1. Cu₂La₄O (space group #139): r2SCAN+rVV10 computed Eg 0.00 eV
2. Sc3P (space group Pnma), (010) surface, 12.4 Å film: DFT-HSE06 computed Eg 0.00 eV
3. InGa2BP4 (space group Pm): DFT (LDA) computed Eg 0.69 eV
4. wolframite-type MoMgO₄, (1 1 0) surface plane, film thickness 7.2 Å: HISS computed Eg 5.20 eV [experimental value: MoMgO4 (C2/m): optical gap = 4.97 eV (the energy at which the edge's Urbach tails converge, from 100 to 500 K, by optical absorption, on a single crystal)]